Simulation summary

TaTiSi4 in Amm2 by DFT-PBEsol => density of states within about 0.4 eV of the Fermi level 0.403 states/eV per atom
InAl3AsSb3 in R3m by DFT-PBEsol (remark: doubtful) => static dielectric constant 14.6
WC-type zirconium monosulfide by DFT-PBE => lattice constant a 3.454 Å, lattice constant c 3.462 Å, density 5.723 g/cm³, mean distance to the nearest neighbour 2.641 Å, mean distance from S to its 6 nearest neighbours 2.641 Å; vs experimental value: a = 3.446, c = 3.445 Å (powder)
mercury sulfide in P6_3mc, (10-10)-oriented surface, 7.2 Å film by CHGNet 0.3.0+D3(BJ) (machine-learned potential) => surface energy 0.31 J/m²
Ca2Cl3Br in P-6m2, (11-20)-oriented surface, 4.7 Å film by DFT-PBEsol => ionization energy 6.75 eV
Ge2Sb4SeTe7 in Cm by optB88-vdW (remark: doubtful: the gap is so narrow that the bands may be inverted) => electron effective mass 0.20 electron masses
tungsten mononitride in P-3m1, neutral hydrogen interstitial (H_i), 36-atom cell, W-rich by DFT-PBEsol => formation energy 1.84 eV
InCuSeS in Cc, (010)-oriented surface, 8.0 Å film by DFT-PBE => calculated smallest direct gap 0.886 eV; vs experimental value: bulk InCuSeS (alloy, I-42d): band gap = 1.2 eV